Computed values

Q: What does r2SCAN give for MoWS4 (space group P-6m2) ((0001)-plane biaxial strain: -3%)?
A: The computed min. direct gap is 2.064 eV.
As measured, unstrained Mo0.5W0.5S2 (alloy, 2H, P63/mmc) has a smallest direct gap of 1.94 eV (80 K, reflectance spectroscopy).